Computed values

Within r2SCAN+rVV10, Sn2SiS4 [P21/c] is found to have a calculated direct band gap of 2.28 eV. Experiment gives Sn2SiS4 (P21/c) a band gap of 2.0 eV (monoclinic).
NaCaYF6 [P3] was studied in DD-RSH-CAM with spin-orbit coupling, where its calculated energy gap equals 13.58 eV.
Within HSEsol, CsTl$_{3}$TiO$_{4}$ [P1, No. 1] is found to have a V/N of 22.7 Å³/atom.
Ca2MgWO6 [P21/c] was studied in r2SCAN+U, where its calculated direct band gap equals 4.02 eV.
VWC$_{2}$ [R3m, No. 160] was studied in GGA-PBE, where its V/N equals 9.8 Å³/atom.
MnSO$_{3}$F$_{2}$ [P-1, No. 2] was studied in r2SCAN+U, where its total magnetic moment per atom equals 0.00 μB per atom.
Within HSE, KZnSb [P-6m2] is found to have a ΔE$_{f}$ of -0.47 eV per atom.
Within r2SCAN+U, BaVO3 [I4/mcm] is found to have a calculated density of 6.30 g/cm3.
Within r²SCAN, Sr$_{2}$CuRuO$_{6}$ [Cm, No. 8] is found to have a calculated density of 6.08 g/cm3, a decomposition energy (negative if stable) of 31 meV per atom and an atomisation energy per atom of 4.98 eV per atom.
Rb$_{2}$Sn$_{2}$IF$_{5}$ [Cm, No. 8] was studied in HSE, where its calculated direct band gap equals 4.46 eV, its calculated density equals 3.70 g/cm3 and its decomposition energy (negative if stable) equals 19 meV per atom.
BiCdO3 [R3] was studied in HSE, where its calculated energy gap equals 1.82 eV.
iron dioxide [Pa-3, No. 205] was studied in r2SCAN+U, where its V/N equals 9.7 Å³/atom. Measurements on FeO2 (P1) find a volume of 14.21 Å³/atom (diffraction).
Within r²SCAN, lithium orthotellurate [R-3, No. 148] is found to have a V/N of 9.6 Å³/atom. When it is measured, the volume is 9.69 Å³/atom (diffraction).
Within r²SCAN, HfN [Pm-3m] is found to have a total magnetic moment per atom of 0.10 μB per atom.
Co3PdF12 [C2/c] was studied in a study of an altermagnet's splitting in HSE06 (with r2SCAN+U's k-mesh correction) (remark: from a coarse k-mesh), where its average altermagnetic spin splitting (HSE06) equals 0.188 eV.
Within r²SCAN, SrIn4 [Pnnm] is found to have a calculated density of 5.39 g/cm3, a decomposition energy (negative if stable) of 122 meV per atom, an atomisation energy per atom of 2.57 eV per atom and a DOS at the Fermi level of 0.01 per eV per atom.